Calculated properties

With SevenNet-l3i5 (machine-learned potential), we obtain for CrPd3 [I4/mmm] (-0.8% (001) biaxial strain) an atomic volume of 15 A^3/atom.
With PET-OMat-S (machine-learned potential), we obtain for Fe2C [I4/mcm] (at 4 gigapascals) an atomic volume of 9 A^3/atom.
With DFT (LDA), we obtain for IrCo4Ni [P3m1] an atomic volume of 11 A^3/atom.
Calculations on InAl4As4Sb [I-4m2] (+0.8% (001) biaxial strain) with DFT-PBEsol yield an atomic volume of 25 A^3/atom.
With PET-OMAD-S (machine-learned potential), we obtain for Ca5Au2 [C2/c] an atomic volume of 30 A^3/atom. In the lab, Ca5Au2 (C2/c) shows a volume of 31.50 Å³/atom (diffraction).
Calculations on Hf2Se [P63/mmc] with AM05 yield an atomic volume of 20 A^3/atom.
With DFT-r2SCAN, we obtain for CsScS2 [P63/mmc] an atomic volume of 26 A^3/atom.
Calculations on CoCu [Pm-3m] (at 10 GPa) with MEAM (force field) yield an atomic volume of 11 A^3/atom.